DFT results

LaHBrI (space group R3m), under 1.5 GPa pressure
functional: rVV10
volume: 26.6 A^3/atom

geversite (PtSb₂), under biaxial strain of -1.5% in the (001) plane
functional: r2SCAN
volume: 22.4 A^3/atom
expt.: unstrained PtSb2 (Pa-3): volume = 22.28 Å³/atom (diffraction)